Compound, Symmetry, System, Functional, Remark, Result, experimental value
Ti2CSn MAX phase, "P6_3/mmc, no. 194", -2% uniaxial strain along [0001], DFT (PBEsol), doubtful: the result may have an error that comes from the set-up or the analysis, phonon contribution to the c-axis resistivity at room temperature 24.00 uOhm cm, -
Ta, Im-3m, +1.5% biaxial strain in the (001) plane, DFT (PBEsol), -, phonon contribution to the c-axis resistivity at room temperature 12.76 uOhm cm; electronic mean free path at room temperature 3.505 nm, unstrained Ta (Im-3m): resistivity = 12.6 μΩ cm (273 K)